formula; space group; case; theory; remark; result; experimental value
MnTe (manganese telluride); No. 119; -; HSE06; -; largest on-site spin moment 4.617 μB; MnTe (NiAs type, P63/mmc): ordered moment 5 μB (for Mn)
Ni5Si; No. 65; -; MS-PBEl; -; net magnetization 0.32 Bohr magnetons per atom; -
CaMg5P4; No. 164; -; HSE06; -; electron effective mass m* 0.40 mₑ; -
ordered K2Te0.5Se0.5; No. 123; -; vdW-DF-cx; -; formation energy -1.18 eV/atom; -
Y3C; No. 71; -; rev-vdW-DF2; without LO-TO splitting; maximum zone-center phonon frequency (no LO-TO splitting) 361 cm⁻¹; -
Ag5Li; No. 47; on the lattice of Ag5Cu; HSE06; -; average DOS within approximately ±0.2 eV of the Fermi level 0.221 states/eV per atom; -
Ba2MgAl2O6; No. 166; -; r²SCAN+D4; -; εs 15.0; -
ReRh2; No. 63; -; LDA; -; average DOS within approximately ±0.2 eV of the Fermi level 0.623 states/eV per atom; -
Sr2YAuO6; No. 225; on the lattice of Ba2YAuO6; r2SCAN; -; "softest optical mode frequency at q = 0 (negative if unstable) -146.8 cm⁻¹; ⟨ε∞⟩ 4.960; long-wavelength index of refraction (isotropic average) 2.227; optical anisotropy Δn (ne − no) 0.000"; -
YHgNS; No. 166; -; r2SCAN; -; computed bandgap 0.31 eV; -
stannite CZTS; -; -; r2SCAN; -; average volume per atom 19.8 Å³/atom; Cu2ZnSnS4 (I-4): volume 20.02 Å³/atom (293 K, diffraction)
Sr2AuO2Cl; No. 166; -; PET-OMAD-S (machine-learned potential); -; "elastic stiffness constant C44 13.08 GPa; Poisson's ratio νH in the Hill approximation 0.358; polycrystalline longitudinal sound velocity 3.655 km/s; shear sound speed (polycrystalline) 1.718 km/s; elastic-constant Debye temperature TD 206.6 K"; -
half-Heusler TaIrGe; -; -; PBEsol; -; formation energy -0.59 eV/atom; -
LiLa2AuO2Se2; No. 115; -; PBEsol; without LO-TO splitting; maximum zone-center phonon frequency (no LO-TO splitting) 433 cm⁻¹; -
Ta4Nb3; No. 166; -; SCAN; -; formation energy 0.00 eV/atom; -
Pd2Au2Zn; I4/mmm; -; PBEsol; -; "ρλ perpendicular to the c-axis 10.76 10⁻¹⁶ Ω m²; product of resistivity and electron mean free path along the c direction 11.10 10⁻¹⁶ Ω m²; Poisson's ratio νH in the Hill approximation 0.376; polycrystalline longitudinal sound velocity 4.043 km/s; shear sound speed (polycrystalline) 1.800 km/s; elastic-constant Debye temperature TD 244.3 K"; -
TaPtCuZn; No. 216; -; PET-OMAD-S (machine-learned potential); -; formation energy -0.30 eV/atom; -
Li2Ag2SeS; No. 6; -; PBEsol; -; average volume per atom 18.3 Å³/atom; -
Zr2CuPdAl2; No. 12; -; r2SCAN; -; "spin polarization P close to the Fermi level 12.29 %; Γ-point frequency of the computational cell's topmost phonon branch 428.2 cm⁻¹; largest on-site spin moment 0.709 μB"; -
SnO2 (tin dioxide); No. 12; -; LDA; -; computed bandgap 1.33 eV; SnO2 (rutile, P42/mnm): band gap 3.5 eV
CoNi5; No. 189; -; PBEsol+DMFT; -; "max. long-lived d moment (PM state) 1.270 μB; largest instantaneous d-electron local moment 1.753 μB; ratio of the quasiparticle effective mass to the band mass 2.464"; -
CaBeSi; No. 216; -; PBEsol; doubtful; εs 16.1; -
RaPdBr6; R-3m; -; PET-MAD-S 1.6 (machine-learned potential); without LO-TO splitting; maximum zone-center phonon frequency (no LO-TO splitting) 223 cm⁻¹; -
Nb (niobium); -; +1% biaxial strain in the (001) plane; PBEsol; -; "ρλ perpendicular to the c-axis 3.894 10⁻¹⁶ Ω m²; product of resistivity and electron mean free path along the c direction 3.780 10⁻¹⁶ Ω m²; total energy per atom referenced to zero strain 2.833 meV per atom; average in-plane normal stress (+ tensile, − compressive) 2.324 GPa"; -